{"compound": "ZrMoSe2Te2", "space_group": "Cm", "system": "sheet, 2 layers", "method": "LDA", "computed band gap [eV]": 0.00}
{"compound": "Ge3Bi3SbAs2Se12", "system": "2D form", "method": "HSE06", "remark": "doubtful: it includes the strain energy of another functional's geometry", "energy of mixing from GeBiSbSe4 and GeBiAsSe4 as such sheets [meV/atom]": -12.02}
{"compound": "InGaSe2", "space_group": "R3m", "system": "2D form, 3 layers", "method": "HSE06@PBE", "remark": "doubtful", "ionization energy [eV]": 5.51}
{"compound": "C", "space_group": "Fmmm", "system": "sheet, 1 layer", "method": "vdW-DF2", "work function [eV]": 4.62, "lab value": "C (graphene monolayer, P63/mmc): work function 4.65 eV (monolayer, ultraviolet photoemission spectroscopy)"}
{"compound": "Cs4Au6S5", "space_group": "P31m", "system": "neutral Cs_i center, 30-atom cell, from the pure elements", "method": "PBEsol", "defect formation energy [eV]": 0.82}
{"compound": "WMo2S3Se3", "space_group": "Cm", "system": "sheet, 1 layer", "method": "optB88-vdW", "remark": "doubtful", "ionization energy [eV]": 5.36}
{"compound": "Pb6S5Se", "space_group": "C2/m", "system": "(100) surface, 18.9 Å film", "method": "PBEsol", "surface energy [J/m2]": 0.51}
{"compound": "gamma-titanium aluminide", "space_group": "P4/mmm", "system": "W_Ti center, 1 in 16", "method": "optB88-vdW", "density of states within about 0.4 eV of the Fermi level [states/eV per atom]": 0.803}